r²SCAN+rVV10 gives a (10$\bar{1}$2)-oriented surface of Sc$_4$AlN$_3$ (space group P6$_3$/mmc, No. 194) a vacuum work function of 3.11 eV.
r2SCAN predicts that the (110) surface of Ag3BiSe4 (space group C2/m) has a vacuum work function of 5.33 eV.
r2SCAN predicts that a (0001)-oriented surface of CaHf$_2$N$_3$ (space group P$\bar{3}$m1, No. 164) has a vacuum work function of 3.37 eV.
r2SCAN gives a (221)-oriented surface of MgRh$_2$Ge (space group Fm$\bar{3}$m, No. 225) a vacuum work function of 4.03 eV.
r2SCAN predicts that a (112)-oriented surface of Sr$_2$Pd$_3$As$_3$ (space group Immm, No. 71) has a vacuum work function of 3.62 eV.
r2SCAN predicts that a (221)-oriented surface of Nb$_6$RuPd (space group Pm$\bar{3}$, No. 200) has a vacuum work function of 3.82 eV.
r2SCAN predicts that a (112)-oriented surface of TbPdGa$_2$ (space group Cmcm, No. 63) has a vacuum work function of 3.96 eV.
r2SCAN predicts that a (20$\bar{1}$)-oriented surface of Nd$_2$CoGe$_2$ (space group C2/m, No. 12) has a vacuum work function of 2.54 eV.
r2SCAN predicts that a (010)-oriented surface of ScZn$_{11}$Al (space group Imm2, No. 44) has a vacuum work function of 4.37 eV.
r2SCAN gives a (211)-oriented surface of Ti$_6$ZnGa (space group Pm$\bar{3}$, No. 200) a vacuum work function of 3.67 eV.
r2SCAN gives a (111)-oriented surface of ZrTi$_2$Co$_3$ (space group P4/mmm, No. 123) a vacuum work function of 3.64 eV.
r2SCAN predicts that a (01$\bar{1}$2)-oriented surface of Fe$_5$Ge (space group P$\bar{3}$m1, No. 164) has a vacuum work function of 4.67 eV.
PBEsol gives a (10$\bar{1}$)-oriented surface of Sc$_6$AsSe$_5$ (space group C2/m, No. 12) a vacuum work function of 3.28 eV.
r2SCAN gives a (131)-oriented surface of Hf$_6$C$_5$ (space group C2/m, No. 12) a vacuum work function of 3.54 eV.
r2SCAN predicts that a (010)-oriented surface of lanthanum monogermanide (space group Pnma, No. 62) has a vacuum work function of 2.87 eV.
r²SCAN+rVV10 predicts that a (40$\bar{1}$)-oriented surface of Cs$_3$Hg$_4$ (space group C2/m, No. 12) has a vacuum work function of 2.05 eV.
r2SCAN gives a (101)-oriented surface of WCr$_2$ (space group I4/mmm, No. 139) (no spin) a vacuum work function of 4.24 eV.
vdW-DF3-opt2 predicts that a (130)-oriented surface of YAlC (space group Cmcm, No. 63) has a vacuum work function of 3.25 eV.
r2SCAN predicts that the (100) surface of Ti4N5 (space group I4/m) has a vacuum work function of 4.30 eV.
r2SCAN gives a (01$\bar{1}$5)-oriented surface of Fe$_6$CoGe (space group R$\bar{3}$m, No. 166) a vacuum work function of 4.23 eV.
r2SCAN gives a (111)-oriented surface of Ti$_4$TaAl$_3$ (space group I4/mcm, No. 140) a vacuum work function of 4.08 eV.
r²SCAN+rVV10 gives a (111)-oriented surface of Hf$_2$TcPd (space group Fm$\bar{3}$m, No. 225) a vacuum work function of 3.80 eV.
r2SCAN predicts that a (10$\bar{1}$2)-oriented surface of Zr$_5$Sn$_3$Se (space group P6$_3$/mcm, No. 193) has a vacuum work function of 3.58 eV.
r2SCAN predicts that the (011) surface of NdPd2Si (space group Pnma) has a vacuum work function of 2.59 eV.
r²SCAN+rVV10 gives a (112)-oriented surface of Lu$_2$Ni$_2$Al (space group Immm, No. 71) (no spin) a vacuum work function of 3.85 eV.
r2SCAN gives the (101) surface of GdRu4Sn4Sb2 (space group I-42m) a vacuum work function of 4.07 eV.
r2SCAN predicts that the (104) surface of Mg4AuHg3 (space group P4/mmm) has a vacuum work function of 4.01 eV.
r²SCAN+rVV10 predicts that a (11$\bar{2}$3)-oriented surface of Y$_2$ReAl$_3$ (space group R$\bar{3}$m, No. 166) has a vacuum work function of 3.75 eV.
r²SCAN+D4 predicts that a (010)-oriented surface of germanium monoselenide (space group Cmcm, No. 63) has a vacuum work function of 4.76 eV. In experiments on GeSe (Pnma), the work function is 5.27 eV (photoemission).
r2SCAN gives a (001)-oriented surface of Nb$_5$Ge$_3$ (space group I4/mcm, No. 140) a vacuum work function of 3.78 eV.
r²SCAN+rVV10 predicts that a (10$\bar{1}$0)-oriented surface of Ni$_2$HfSb (space group P6$_3$/mmc, No. 194) (no spin) has a vacuum work function of 4.90 eV.
r2SCAN gives a (01$\bar{1}$5)-oriented surface of Mg$_2$RhCu$_3$ (space group R$\bar{3}$m, No. 166) a vacuum work function of 4.17 eV.